DFT results

At the DFT-PBE level, a sheet of TaSnSe4 (-3% uniaxial strain along a shortest lattice vector) shows a work function φ of 5.19 eV.
According to TPSS, RuPtCu₂Al₈ (C222) (-2.25% biaxial strain in the (001) plane, other dimensions held) has a calculated E_gap of 0.00 eV.
At the DFT-PBE level, Pt₃Ga₂Sb₂ (C2/m) shows a Pt-site bond distance averaged over the first neighbor shell of 2.847 Å.
According to DFT-PBEsol, ordered TaAs₀.₅P₀.₅ (P-6m2) (+1% uniaxial strain along [11-20]) has an a-axis lattice constant of 3.327 Å, a lattice parameter c of 6.759 Å, a density ρ of 11.92 g/cm³, a nearest-neighbor distance averaged over all atoms of 2.538 Å, a distance from arsenic to the closest atom in its first coordination shell of 2.605 Å and a distance from As to its farthest first-shell neighbor of 2.609 Å.
Experimentally, Te (P3121) has a volume of 33.94 Å³/atom (diffraction). At the SevenNet-0+D3(BJ) (machine-learned potential) level, t-tellurium (remark: doubtful) shows a volume of 31.0 A^3/atom.
According to DFT (LDA), Al₄P₂AsSb (Cm) has a harmonic average of the effective mass of holes over crystal directions of 0.267 m₀.
At the DFT-PBEsol level, RuRh (C2) (-1% biaxial strain in the (010) plane) shows a density of states N(E) averaged over approximately EF ± 0.2 eV of 0.913 states/eV per atom, a total energy per atom referenced to zero strain of 5.873 meV/atom and a mean biaxial stress (tension positive) of -6.817 GPa.
At the PBEsol+U level, BaPbTi₂O₆ (Amm2) shows a calculated E_gap of 2.75 eV.
According to LDA (VWN), MoPtS₄ (P-6m2) has a density of states N(E) averaged over approximately EF ± 0.2 eV of 0.523 states/eV per atom.
At the DFT-r2SCAN level, LiTi₃O₄ (Cmmm) (at 15 GPa) shows a density of states N(E) averaged over approximately EF ± 0.2 eV of 0.387 states/eV per atom.
According to DFT (LDA), SrPbF₄ (R-3m) has a volume of 15.7 A^3/atom.
According to RPBE, CaCdZnO₃ (P3m1) (-4.5% biaxial strain in the (0001) plane, other dimensions held) has a calculated E_gap of 0.74 eV.